Calculated properties

## CsHS3 [P21]
DD-RSH-CAM with spin-orbit coupling results
theoretical band gap E_g: 4.1 eV

## ScIrSb [F-43m]
r2SCAN results
calculated density: 9.49 g/cc
signed distance to the hull of all other phases (positive above): -81 meV/atom
cohesive energy of the solid: 5.54 eV per atom
total density of states (TDOS) at E_F: 0.82 per eV per atom

## Mn2Pd5Sn(120) [Pbam]
r²SCAN+rVV10 results
surface energy: 1.9 J m-2

## BaCaGa4O8 [P-31m]
r2SCAN results
calculated density: 5.05 g/cc
signed distance to the hull of all other phases (positive above): -4 meV/atom
cohesive energy of the solid: 5.16 eV per atom

## zinc-blende GaP [F-43m]
r²SCAN+rVV10 results
volume per atom: 20 Å³/atom
expt.: volume = 20.24 Å³/atom (diffraction)

## PbIn2O5 [Cmcm]
HSE06 results
largest eigenvalue of the κ_l tensor at 300 K (HSE06 + BTE): 6.42 W/mK

## ZrSbO4 [P-1]
HSE06 results
theoretical minimum direct band gap: 3.70 eV
theoretical E_gap with SO coupling: 3.64 eV

## Sr3In2P4 [Pnnm]
HSE06, with r²SCAN's spin-orbit correction results
theoretical photodiode band gap: 1.31 eV

## NiGa5(110) [I4/mcm], NSP calculation
PBEsol results
surface energy: 0.8 J m-2

## Ca2CdSe3 [Cc]
r²SCAN+rVV10 results
net spin moment: 0.0 μB per atom

## Zr5N2 [C2/c]
phonons alone in r²SCAN, at 300 K results
electronic mean free path ℓ at T = 300 K calculated with r²SCAN: 3.1 nm

## NdAgO2 [R-3m]
HSE06 results
largest eigenvalue of the κ_l tensor at 300 K (HSE06 + BTE): 18.42 W/mK